* VNi3 [P63/mmc], on the lattice of NbNi3: r²SCAN density of states N(E) averaged over approximately E_F ± 0.2 eV 0.856 states/eV per atom
* Pb4Ge3Sn [Cmm2], +1% biaxial strain in the (100) plane: AM05 density of states N(E) averaged over approximately E_F ± 0.2 eV 0.278 states/eV per atom
* SnGe3C6 [R3m]: vdW-DF3-opt2 density of states N(E) averaged over approximately E_F ± 0.2 eV 0.166 states/eV per atom
* TiPd2Co [P4/mmm]: PBEsol density of states N(E) averaged over approximately E_F ± 0.2 eV 0.665 states/eV per atom, mean magnitude of the group velocity on the Fermi surface 2.445 10⁵ m/s, spin polarisation in the vicinity of the Fermi level -80.52 %, G_Hill 111.1 GPa, Hill Young's modulus E_H 283.1 GPa, single-crystal elastic constant C11 308.3 GPa
* HfZrOsCo [F-43m]: WC density of states N(E) averaged over approximately E_F ± 0.2 eV 0.468 states/eV per atom, mean magnitude of the group velocity on the Fermi surface 4.151 10⁵ m/s, spin polarisation in the vicinity of the Fermi level 48.96 %, largest single-site spin moment (m_max) 1.097 μ_B
* YFe2Ge2 [I4/mmm], +2.25% biaxial strain in the (001) plane: MVS density of states N(E) averaged over approximately E_F ± 0.2 eV 0.806 states/eV per atom, spin polarisation in the vicinity of the Fermi level -61.14 %, largest single-site spin moment (m_max) 2.544 μ_B
* V3Ag [Pm-3m], at 2.5 GPa: r²SCAN density of states N(E) averaged over approximately E_F ± 0.2 eV 1.619 states/eV per atom, mean magnitude of the group velocity on the Fermi surface 2.422 10⁵ m/s
* LaZn3Al [I4mm], at 4 GPa: r²SCAN density of states N(E) averaged over approximately E_F ± 0.2 eV 0.389 states/eV per atom
* FeCo2Ga3 [P4/mmm], +1% biaxial strain in the (001) plane: MVS (remark: doubtful: the cells may be in different spin or electronic states, so their differences needn't come from the stated change) density of states N(E) averaged over approximately E_F ± 0.2 eV 0.767 states/eV per atom, spin polarisation in the vicinity of the Fermi level -33.73 %, largest single-site spin moment (m_max) 2.269 μ_B
* TiCuB [R-3m]: LDA density of states N(E) averaged over approximately E_F ± 0.2 eV 0.535 states/eV per atom
* Mg2Fe2Ge2N [C2/m]: r²SCAN density of states N(E) averaged over approximately E_F ± 0.2 eV 0.452 states/eV per atom
* Ag7Al [Fmmm]: AM05 density of states N(E) averaged over approximately E_F ± 0.2 eV 0.286 states/eV per atom
* AgCu2GaTe4 [I-42m], +1% biaxial strain in the (001) plane: AM05 density of states N(E) averaged over approximately E_F ± 0.2 eV 0.610 states/eV per atom
* MgBi [P63/mmc], on the lattice of LiBi: PBEsol (remark: doubtful) density of states N(E) averaged over approximately E_F ± 0.2 eV 0.410 states/eV per atom
* NiCu4Al2 [R-3m]: r²SCAN density of states N(E) averaged over approximately E_F ± 0.2 eV 0.350 states/eV per atom
* Ti4InN2S [P-6m2]: PBEsol density of states N(E) averaged over approximately E_F ± 0.2 eV 0.514 states/eV per atom, G_Hill 112.2 GPa, Hill Young's modulus E_H 275.9 GPa, single-crystal elastic constant C11 310.0 GPa, single-crystal elastic constant C12 90.46 GPa, single-crystal elastic constant C13 105.1 GPa
* AlB2-type CrB2 [P6/mmm]: LAK density of states N(E) averaged over approximately E_F ± 0.2 eV 0.301 states/eV per atom, mean magnitude of the group velocity on the Fermi surface 4.384 10⁵ m/s, spin polarisation in the vicinity of the Fermi level 54.94 %, largest single-site spin moment (m_max) 2.317 μ_B; vs experimental value: ordered moment = 0.5 μB (hexagonal C32 (AlB2-type), single crystal, for Cr, neutron scattering)
* ZrIr3Ge2Si2 [Pm]: r2SCAN+rVV10 density of states N(E) averaged over approximately E_F ± 0.2 eV 0.419 states/eV per atom
* Fe2Ni [Immm], -1% biaxial strain in the (010) plane: PBEsol density of states N(E) averaged over approximately E_F ± 0.2 eV 0.866 states/eV per atom, mean magnitude of the group velocity on the Fermi surface 3.027 10⁵ m/s, spin polarisation in the vicinity of the Fermi level -42.14 %, largest single-site spin moment (m_max) 2.535 μ_B, strain-induced change in total energy 0.662 meV per atom, mean in-plane stress σ_∥ (positive = tensile) -0.834 GPa
* TiRu3CN3 [P3m1]: rSCAN density of states N(E) averaged over approximately E_F ± 0.2 eV 0.758 states/eV per atom
* PbO2 [I41/amd]: TM density of states N(E) averaged over approximately E_F ± 0.2 eV 0.496 states/eV per atom
* Co3In2 [P-3m1]: r2SCAN+SOC density of states N(E) averaged over approximately E_F ± 0.2 eV 0.739 states/eV per atom, largest single-site spin moment (m_max) 2.113 μ_B, largest orbital moment magnitude on any atom 0.075 μ_B
* Ta2PdNi3Al2 [P3m1]: PBEsol (remark: doubtful: the average over energy may be far from the value at the Fermi level itself, and can even change the other way) density of states N(E) averaged over approximately E_F ± 0.2 eV 0.545 states/eV per atom
* 1T-NbTe2, -2.4% uniaxial strain along [11-20]: optB88-vdW density of states N(E) averaged over approximately E_F ± 0.2 eV 0.700 states/eV per atom, mean magnitude of the group velocity on the Fermi surface 4.084 10⁵ m/s, strain-induced change in total energy 4.401 meV per atom, longitudinal stress in uniaxial tension (+) or compression (−) -2.104 GPa